Simulation summary

Formula	Space group	Theory	Result	experiment
ZrDy$_5$S$_8$	Immm, No. 71	DFT (PBEsol)	mean atomic volume 22.5 A^3/atom	-
Mo$_2$AlTlO$_8$	P$\bar{3}$m1, No. 164	DD-r²SCANH with spin-orbit coupling	DD-r²SCANH E$_g$(min. direct) − E$_g$(fundamental) 0.05 eV	-
Li2SrGeS4	I-42m	GW (G0W0@r²SCAN)	calculated VBM–CBM gap 4.05 eV	band gap 3.75 eV (powder, optical absorption edge)
InErTe$_2$	R$\bar{3}$m, No. 166	DFT (PBEsol)	PBEsol temperature derivative of pressure at constant volume and 300 K 1.98 MPa/K; (∂T/∂P)_S at 300 K from PBEsol 13.6 K/GPa	-